Simulation summary

Crystal  Space group  System  Method  Remark  Result  experiment
NiSe2V2O10  P-1  -  DSH  -  calculated largest energy gap near the Fermi level 3.755 eV; calculated highest occupied to lowest unoccupied eigenvalue gap 3.755 eV; maximum spin magnetic moment on a single atom 1.842 Bohr magnetons  -
K3Ag3Os3I2Cl16  P1  intermediate pair configuration  HSE06  -  calculated largest energy gap near the Fermi level 1.407 eV; calculated highest occupied to lowest unoccupied eigenvalue gap 1.209 eV; total spin magnetic moment of the cell 6 Bohr magnetons; maximum spin magnetic moment on a single atom 1.351 Bohr magnetons  -
γ-GaSe  R3m  vanadium substituting for gallium (site 2 of 2), doped with 7.14% vanadium  LDA  -  calculated largest energy gap near the Fermi level 0.448 eV; calculated highest occupied to lowest unoccupied eigenvalue gap 0.448 eV  undoped GaSe (R3m): band gap 2.1 eV (Photoluminescence)
Ba2ZnO3  C2/c  -  r2SCAN+rVV10  -  calculated largest energy gap near the Fermi level 3.383 eV; calculated highest occupied to lowest unoccupied eigenvalue gap 3.383 eV  -
CsScMnBr6  P312  -  HSE06  -  calculated largest energy gap near the Fermi level 4.073 eV; calculated highest occupied to lowest unoccupied eigenvalue gap 4.073 eV; maximum spin magnetic moment on a single atom 4.670 Bohr magnetons  -
Ge7SSe5Te  Cm  chlorine substituting for selenium (site 4 of 5), 1-in-15 replacement  HSE06  -  calculated largest energy gap near the Fermi level 0.308 eV; calculated highest occupied to lowest unoccupied eigenvalue gap 0.000 eV  -
HP2-SiS2  -  -  evGW0@r2SCAN  -  calculated largest energy gap near the Fermi level 4.598 eV; calculated highest occupied to lowest unoccupied eigenvalue gap 4.598 eV  -
SnGe4SiN8  I-4  neutral germanium vacancy, supercell of 28 atoms  DD-RSH-CAM  -  calculated largest energy gap near the Fermi level 2.390 eV; calculated highest occupied to lowest unoccupied eigenvalue gap 2.390 eV; total spin magnetic moment of the cell 4 Bohr magnetons; maximum spin magnetic moment on a single atom 0.625 Bohr magnetons  -
rhombohedral Sb2Te3  -  copper substituting for antimony, doped with 25% copper  HLE17  -  calculated largest energy gap near the Fermi level 0.222 eV; calculated highest occupied to lowest unoccupied eigenvalue gap 0.000 eV  undoped Sb2Te3 (rhombohedral, R-3m): band gap 0.3 eV
BaMg2MnSe4  Cmcm  neutral interstitial krypton atom, supercell of 32 atoms  GGA-PBEsol  -  calculated largest energy gap near the Fermi level 0.776 eV; calculated highest occupied to lowest unoccupied eigenvalue gap 0.776 eV  -
FrNa2P  Pmmn  neutral phosphorus vacancy, supercell of 32 atoms  HSE06  -  calculated largest energy gap near the Fermi level 0.619 eV; calculated highest occupied to lowest unoccupied eigenvalue gap 0.000 eV  -
InGaSe3  P2_1/m  -  HSE06+D3(BJ)  -  calculated largest energy gap near the Fermi level 1.193 eV; calculated highest occupied to lowest unoccupied eigenvalue gap 1.193 eV  -
Cs2MoOBr5  I4mm  F substituting for O, 1 in 4  r²SCAN  doubtful: the run may have ended in a false, metastable or unconverged electronic or spin state  calculated largest energy gap near the Fermi level 0.945 eV; calculated highest occupied to lowest unoccupied eigenvalue gap 0.000 eV  -
chalcopyrite CdSiAs2  -  selenium substituting for arsenic, 1-in-16 replacement  HSE06  doubtful: a missing or small moment may come from starting with too little spin, or none  calculated largest energy gap near the Fermi level 1.093 eV; calculated highest occupied to lowest unoccupied eigenvalue gap 0.000 eV  undoped CdSiAs2 (I-42d): band gap 1.55 eV
Ge8SSe3Te4  Pm  bismuth substituting for tellurium (site 4 of 4), 1-in-8 replacement  HSE06  -  calculated largest energy gap near the Fermi level 0.522 eV; calculated highest occupied to lowest unoccupied eigenvalue gap 0.000 eV  -
Ca2LaRuO6  Pc  sodium substituting for calcium (6-fold site), 1-in-8 replacement  r2SCAN+D3(BJ)  not the ground state  calculated largest energy gap near the Fermi level 0.957 eV; calculated highest occupied to lowest unoccupied eigenvalue gap 0.000 eV  -